Simulation summary

CuC2N3 [Cmcm]
functional: r2SCAN+rVV10
remark: without LO-TO splitting
top zone-centre optical mode: 2397 1/cm
measured: highest zone-centre phonon 2294 cm⁻¹ (powder, Raman and infrared spectroscopy)